BiSbTe3, atomically thin sheet
functional: HSE06@PBE
remark: doubtful
electron affinity: 3.65 eV

InGaP2 (P3m1), P3m1 ordering, 50% unlike pairs
functional: GFN1-xTB (tight binding)
mean atomic volume: 24.1 Å³ per atom

6H-silicon carbide (P63mc), P63mc starting geometry (form 1)
functional: PET-OMAD-S (machine-learned potential)
mean atomic volume: 10.3 Å³ per atom
measured: volume 10.36 Å³/atom (6-layer polytype, diffraction)

PbZn5SeTe5 (P3m1)
functional: HSE06@PBE
remark: doubtful: the step to a band edge, which was taken from another method's bands, may not hold here
calculated lowest direct band-gap energy E_dir: 0.907 eV

Co5Mo3 (R32)
functional: AM05
remark: doubtful
density of electronic states g(E) within roughly 0.2 eV on either side of the Fermi level: 1.275 states/eV per atom

Ba2ZrPbO6 (Fm-3m), under biaxial strain of -1.5% in the (111) plane
functional: DFT-PBEsol
CBM effective mass: 0.37 mₑ

MgCu2Te2 (P-4m2)
functional: PET-OMAD-S (machine-learned potential)
mean atomic volume: 23.2 Å³ per atom

Cd2Sc2InGaO8 (C2/m), -2% biaxial strain in the (010) plane
functional: PET-OMat-S (machine-learned potential)
strain energy per atom: 7.971 meV atom⁻¹
average in-plane normal stress (+ tensile, − compressive): -4.742 GPa

wurtzite boron nitride, under biaxial strain of -3% in the (10-10) plane
functional: DFT-PBEsol
lowest optical-branch frequency at the BZ center (negative for an imaginary mode): 467.6 cm^-1

NbTi3O8 (P2/m)
functional: MACE-MPA-0 (machine-learned potential)
E_form: -3.04 eV per atom

RuSi2 (Fm-3m)
functional: DFT-PBE
total DOS at the Fermi energy: 0.908 states/eV per atom

Ge3Si5 (Cm), uniaxial [100] strain of +2%
functional: DFT (LDA)
remark: doubtful: the gap is so narrow that the bands may be inverted
harmonic mean of the directional hole effective masses: 0.168 mₑ

3C-barium ruthenate, at 6 GPa
functional: DFT-PBE
density of electronic states g(E) within roughly 0.2 eV on either side of the Fermi level: 0.630 states/eV per atom
spin polarization around the Fermi energy: 0.91 %
largest on-site spin moment: 0.731 μB

Ba2TiSnO6 (Amm2), uniaxial [100] strain of +1.6%
functional: DFT-PBEsol
cell length a: 8.172 Å
unit-cell parameter b: 5.743 Å
unit-cell edge length c: 5.762 Å
ρ_calc: 6.598 g cm⁻³
mean nearest-neighbour distance: 2.126 Å
d_min(Sn–first shell): 2.032 Å

WMo (Cmmm), +1.5% biaxial strain in the (010) plane, other dimensions held
functional: DFT-PBE
mean nearest-neighbour distance: 2.760 Å
d_min(W–first shell): 2.760 Å
distance from W to its farthest first-shell neighbor: 2.787 Å

Fe2CoPd (Cmmm), +2% biaxial strain in the (010) plane, other dimensions held
functional: DFT-PBEsol
magnetic moment per atom: 1.88 μ_B/atom

Co3Si (P63/mmc), spins ferromagnetic
functional: DFT (r2SCAN)
density of electronic states g(E) within roughly 0.2 eV on either side of the Fermi level: 0.920 states/eV per atom
spin polarization around the Fermi energy: -55.43 %
largest on-site spin moment: 1.313 μB

AlBSb2, sheet
functional: DFT (LDA)
electron affinity: 4.27 eV

Ti3Mo3Al4 (Amm2)
functional: PET-MAD-S 1.6 (machine-learned potential)
mean atomic volume: 15.8 Å³ per atom

Si7Ge (P-43m)
functional: DFT (r2SCAN)
Voigt–Reuss–Hill shear modulus: 67.90 GPa
VRH-averaged elastic modulus E: 164.3 GPa
elastic stiffness coefficient c11: 163.7 GPa
elastic stiffness coefficient c12: 59.62 GPa
elastic stiffness coefficient c44: 81.13 GPa

PtHg2 (P4/mmm), uniaxial [110] strain of +3%
functional: PET-MAD-S 1.6 (machine-learned potential)
mean atomic volume: 22.4 Å³ per atom
measured: unstrained PtHg2 (P4/mmm): volume 21.33 Å³/atom (diffraction)

LiGaO2 (P4/mmm), +0.8% uniaxial strain along [001]
functional: DFT (LDA)
remark: without LO-TO splitting
highest Γ-point phonon frequency: 666 cm^-1

zinc-blende SiGe, under biaxial strain of -0.8% in the (110) plane
functional: DFT-PBEsol
remark: without LO-TO splitting
highest Γ-point phonon frequency: 413 cm^-1
measured: Si0.5Ge0.5 (diamond-type random alloy, Fd-3m): highest zone-centre phonon 490 cm⁻¹ (film, 300 K, Raman scattering)

LuAl3O6 (R3)
functional: HSEsol
calculated lowest direct band-gap energy E_dir: 6.638 eV

Be4Se3S (P-43m), under biaxial strain of -3% in the (111) plane
functional: GFN1-xTB (tight binding)
strain energy per atom: 23.29 meV atom⁻¹
average in-plane normal stress (+ tensile, − compressive): -8.052 GPa

NaV2O5 (Pmmn)
functional: DFT-PBE
largest on-site spin moment: 0.606 μB

beta-GaS (P63/mmc), -0.75% biaxial strain in the (0001) plane
functional: MACE-MPA-0+D3(BJ) (machine-learned potential)
lowest optical-branch frequency at the BZ center (negative for an imaginary mode): 24.69 cm^-1

calcium titanate (CaTiO3) (Pm-3m), constrained to the SrTiO3 lattice
functional: DFT-PBEsol
calculated VBM–CBM gap: 1.76 eV
measured: unstrained CaTiO3 (Pnma): band gap 3.49 eV

ZrMoS4, atomically thin sheet, strained +1.2% along both in-plane axes
functional: optB88-vdW
E_vac − E_VBM: 6.28 eV

In2PAs (P-4m2)
functional: PBE+rVV10L
remark: doubtful: the gap is so narrow that the bands may be crossed or inverted
calculated VBM–CBM gap: 0.05 eV

SnGeS4 (I-4), uniaxial [100] strain of +0.8%
functional: mBJ
CBM effective mass: 0.56 mₑ

Ag2InGaO4 (P-6m2)
functional: DFT-PBE
remark: without LO-TO splitting
highest Γ-point phonon frequency: 625 cm^-1